Calculated properties

At the PBEsol level, SnSi4CGe4 (space group R3m) shows a length of lattice vector a of 3.834 angstrom, a cell length c of 47.78 angstrom, a calculated density of 4.371 g/cm^3, a mean nearest-neighbour distance of 2.319 angstrom, a smallest first-neighbour distance of silicon of 2.262 angstrom and a maximum distance from Si to its first-shell neighbors of 2.397 angstrom.

At the r2SCAN level, LaLuTaNbO8 (space group P2) (+1% biaxial strain in the (010) plane) shows a length of lattice vector a of 5.230 angstrom, a unit-cell parameter b of 5.521 angstrom, a cell length c of 5.425 angstrom, a calculated density of 7.630 g/cm^3, a mean nearest-neighbour distance of 1.992 angstrom and a smallest first-neighbour distance of niobium of 1.864 angstrom.

At the r2SCAN level, Sn3Ge5 (space group Pmm2) shows a length of lattice vector a of 4.255 angstrom, a unit-cell parameter b of 8.488 angstrom, a cell length c of 6.041 angstrom, a calculated density of 5.474 g/cm^3 and a mean nearest-neighbour distance of 2.560 angstrom.

At the PBEsol level, WMoCSi (space group P3m1) shows a length of lattice vector a of 2.961 angstrom, a cell length c of 6.509 angstrom, a calculated density of 10.75 g/cm^3, a mean nearest-neighbour distance of 2.278 angstrom, a smallest first-neighbour distance of molybdenum of 2.209 angstrom and a maximum distance from Mo to its first-shell neighbors of 2.209 angstrom.

At the PBEsol level, BaSi (space group Cmcm) (-1.5% biaxial strain in the (001) plane) shows a length of lattice vector a of 4.905 angstrom, a unit-cell parameter b of 11.78 angstrom, a cell length c of 4.117 angstrom, a calculated density of 4.617 g/cm^3, a mean nearest-neighbour distance of 2.912 angstrom and a smallest first-neighbour distance of barium of 3.354 angstrom. In experiments on BaSi (Cmcm), a = 5.028, b = 11.929, c = 4.131 Å (diffraction, on the paper's own axes). In experiments on unstrained BaSi (Cmcm), the density is 4.433 g/cm³ (X-ray).

According to PBEsol, FeCo2 (space group C2/m) has a length of lattice vector a of 8.152 angstrom, a unit-cell parameter b of 2.464 angstrom, a cell length c of 7.082 angstrom, a calculated density of 8.994 g/cm^3, a mean nearest-neighbour distance of 2.424 angstrom and a β angle of the conventional unit cell of 115.6 deg.

According to PBE, Cs2HF (space group R-3m) (uniaxial strain ε = +1.2% along [0001]) has a length of lattice vector a of 4.405 angstrom, a cell length c of 22.03 angstrom, a calculated density of 3.847 g/cm^3, a mean nearest-neighbour distance of 3.113 angstrom, a smallest first-neighbour distance of fluorine of 3.090 angstrom and a maximum distance from F to its first-shell neighbors of 3.090 angstrom.

According to PBE, Ga4PN3 (space group P-43m) (external pressure of 10 GPa) has a length of lattice vector a of 4.700 angstrom, a calculated density of 5.628 g/cm^3, a mean nearest-neighbour distance of 2.013 angstrom, a smallest first-neighbour distance of phosphorus of 2.198 angstrom, a maximum distance from P to its first-shell neighbors of 2.198 angstrom and a volumetric change of -6.290 %.

At the r2SCAN level, Ba2SrTi3O9 (space group Amm2) (-0.75% uniaxial strain along [100]) shows a length of lattice vector a of 3.926 angstrom, a unit-cell parameter b of 16.97 angstrom, a cell length c of 5.681 angstrom, a calculated density of 5.703 g/cm^3, a mean nearest-neighbour distance of 2.070 angstrom and a smallest first-neighbour distance of strontium of 2.699 angstrom.

According to PBEsol, Cr2CN (space group R-3m) (no spin) has a length of lattice vector a of 2.839 angstrom, a cell length c of 13.99 angstrom, a calculated density of 6.636 g/cm^3 and a mean nearest-neighbour distance of 2.002 angstrom.

At the PBE level, 21R-SiC (uniaxial strain ε = +0.75% along [0001]) shows a length of lattice vector a of 3.093 angstrom, a cell length c of 53.54 angstrom, a calculated density of 3.152 g/cm^3, a mean nearest-neighbour distance of 1.897 angstrom, a smallest first-neighbour distance of carbon of 1.896 angstrom and a maximum distance from C to its first-shell neighbors of 1.914 angstrom. In experiments on unstrained SiC (21R (ccchcch stacking), R3m), a = 3.073, c = 52.78 Å (hexagonal axes). In experiments on unstrained SiC (moissanite, hexagonal, Z = 6, P63mc), the density is 3.218 g/cm³.

According to PBE, Co2WMoO8 (space group P2) (uniaxial strain ε = -2.4% along [100]) has a length of lattice vector a of 4.537 angstrom, a unit-cell parameter b of 5.772 angstrom, a cell length c of 4.981 angstrom, a calculated density of 6.692 g/cm^3, a mean nearest-neighbour distance of 1.890 angstrom and a smallest first-neighbour distance of molybdenum of 1.801 angstrom.

At the LDA level, Co4GeSi3 (space group R3) (external pressure of 8 GPa) shows a length of lattice vector a of 6.152 angstrom, a cell length c of 7.582 angstrom, a calculated density of 7.871 g/cm^3, a mean nearest-neighbour distance of 2.281 angstrom, a smallest first-neighbour distance of cobalt of 2.271 angstrom and a maximum distance from Co to its first-shell neighbors of 2.712 angstrom.

At the r2SCAN level, In2O3 (space group P3121) (ε_biax = -1% in the (11-20) plane) shows a length of lattice vector a of 5.337 angstrom, a cell length c of 7.316 angstrom, a calculated density of 7.590 g/cm^3, a mean nearest-neighbour distance of 2.137 angstrom, a smallest first-neighbour distance of oxygen of 2.113 angstrom and a maximum distance from O to its first-shell neighbors of 2.237 angstrom. Experiment gives unstrained In2O3 (cubic, Ia-3) a density of 7.18 g/cm³ (298 K).

At the rev-vdW-DF2 level, SiCN2H5BrCl2 (space group Pmm2) shows a length of lattice vector a of 5.459 angstrom, a unit-cell parameter b of 5.729 angstrom, a cell length c of 5.741 angstrom, a calculated density of 2.071 g/cm^3, a mean nearest-neighbour distance of 1.509 angstrom and a smallest first-neighbour distance of carbon of 1.092 angstrom.

According to r²SCAN+D3(BJ), Mo2Re2SSe7 (space group P3m1) (at 6 GPa) has a length of lattice vector a of 3.209 angstrom, a cell length c of 24.42 angstrom, a calculated density of 8.760 g/cm^3, a mean nearest-neighbour distance of 2.481 angstrom, a smallest first-neighbour distance of rhenium of 2.489 angstrom and a maximum distance from Re to its first-shell neighbors of 2.513 angstrom.